First-principles data

C16H14N2O4Pb(110) surface (space group C2/c), terminated by a half-occupied layer of H over H, from the bulk band edges by r2SCAN+rVV10 -> electron affinity 2.74 eV
B2 barium selenide(111) surface, terminated by a half-occupied layer of Se over Ba by r2SCAN+rVV10 -> scalar surface stress ½ Tr f (positive if tensile) 0.6 N/m
ordered In0.25Ga0.75N (space group Cm), Mg on the Ga site, lattice site 2a (0.75 0 0.09), host decomposition products as atomic reservoirs by r2SCAN with HSE06 band edges -> charge-state 0 formation energy (EF at the VB maximum) 1.61 eV, charge-state -1 formation energy (EF at the VB maximum) 1.68 eV
Y3In5 (space group Cmcm), (110) surface, ending in In over Y by r²SCAN -> In surface-atom displacement along the outward normal, referenced to the slab center -0.13 Å
In6O12W (space group R-3) by r²SCAN -> mean atomic volume 12.3 A^3/atom; vs experiment: volume 12.19 Å³/atom (diffraction)
AsIn3Se3 (space group Cm), P on the Se site, 2a site at (0.68, 0, 0.53) by r2SCAN+rVV10 with HSE06 band edges (remark: further charges may be stable) -> zero-phonon transition energy for electron capture by the q = 0 defect 0.44 eV, lattice relaxation energy for electron capture by the 0 charge state 0.49 eV, mean energy of the phonons coupled to electron capture by a center of charge 0 16 meV, lower-bound estimate of the Huang–Rhys parameter S for electron trapping in charge state 0 30.6, classical barrier for electron capture by multiphonon emission at a center of charge 0 0.00 eV
double perovskite strontium yttrium tantalate, Sr vacancy, in the growth environment that most promotes this defect by r2SCAN with HSE06 band edges -> charge-state +2 formation energy (EF at the VB maximum) 2.55 eV, charge-state +1 formation energy (EF at the VB maximum) 2.61 eV, charge-state -1 formation energy (EF at the VB maximum) 4.71 eV, charge-state -2 formation energy (EF at the VB maximum) 6.07 eV
C6H4Cl2CuN2S (space group P21/m), (100) surface, ending in 2 Cl over C4N2H2S by r2SCAN+rVV10 -> energy of occupied surface states above the valence band maximum 0.17 eV, scalar surface stress ½ Tr f (positive if tensile) 0.0 N/m
ordered SnSe0.75S0.25(102) surface (space group Pm), terminated by S over Se, from the bulk band edges by HSE06 -> electron affinity 4.22 eV
Ge0.133Hg0.867Te (space group F-43m), randomly mixed alloy by r2SCAN+rVV10 (remark: The cell didn't keep the structure that is given, since its atoms lie 0.42 Å (rms) from their sites and it was strained by 5%, so its values are those of a distorted form) -> average Hg–Te bond length 2.85 Å, average Ge–Te bond length 2.83 Å
InOSc3(110) surface (space group Pm-3m), terminated by a half-occupied layer of Sc over ScInO by r²SCAN -> work function 3.28 eV
SmCoSi2 (space group Cmcm), (110) surface, ending in Sm over Si by r²SCAN -> scalar surface stress ½ Tr f (positive if tensile) 1.6 N/m
C15H12Br2N2O3 (space group Cc), F on O's site, site 4a at 0.22 0.09 0.71, in equilibrium with the phases into which the crystal would decompose by r2SCAN+rVV10 with HSE06 band edges -> formation energy (EF = Eg/2) 1.60 eV
Ga4MgO7 (space group C2/c), O self-interstitial by r2SCAN with HSE06 band edges -> zero-phonon line energy E_ZPL for capture of a hole by the defect with charge -1 2.52 eV, dFC (hole capture, initial charge state -1) 1.80 eV
skippenite (Bi2TeSe2) (space group R-3m), Se on Bi's site, in the growth that favours it most by r2SCAN+rVV10 with HSE06 band edges -> charge-state +1 formation energy (EF at the VB maximum) 0.96 eV, charge-state 0 formation energy (EF at the VB maximum) 1.59 eV, charge-state -1 formation energy (EF at the VB maximum) 1.91 eV
InLaNi (space group P-62m), neutral Ni vacancy, Wyckoff position 2d (1/3, 2/3, 0.5), Ni-rich conditions by r²SCAN -> ΔEf 0.48 eV
BaBe2O7Si2 (space group Pmn21), antisite Si on the Be sublattice, in the growth environment that most promotes this defect by r2SCAN with HSE06 band edges (remark: further charges may be stable) -> formation energy (EF = Eg/2) 0.44 eV
barium titanium germanate(110) surface (space group P4bm), terminated by GeO over 2 O, from the bulk band edges by HSE06 -> electron affinity 1.96 eV
AlN0.031P0.969 (space group F-43m), randomly mixed alloy by r²SCAN -> mean atomic volume 20.1 A^3/atom
Zn4SeS3 (space group R3m), Li on Zn's site, site 3a at 0 0 0.75 by HSE06 -> acceptor ionization energy (0/-) 0.13 eV, transition level ε(0/-) measured down from the CBM 2.59 eV
nickel disilicide (space group Fm-3m), Ge at infinite dilution by r²SCAN (remark: it replaces Si; with a chemical potential of -0.1 eV for the replaced atom) -> solution enthalpy referenced to the pure solute element 0.44 eV
Fe5Si3 (space group Im-3m), (110) surface, ending in Fe3Si over Fe2Si2 by r²SCAN -> work function 4.75 eV
Fe5Ni3(001) surface (space group Cmmm), terminated by Fe2Ni2 over Fe3Ni and, on the other side, terminated by Fe3Ni over Fe2Ni2 by r²SCAN -> mean specific surface energy 2.38 J m-2, mean tensile surface stress averaged over in-plane directions 2.4 N/m
AgInS5Zn3 (space group P1), F on the S site, Wyck. 1a, frac. coords. 0.39 0.02 0.99, most defect-favoring growth limit by r2SCAN with HSE06 band edges (remark: further charges may be stable) -> charge-state +1 formation energy (EF at the VB maximum) 0.04 eV, charge-state -1 formation energy (EF at the VB maximum) 3.42 eV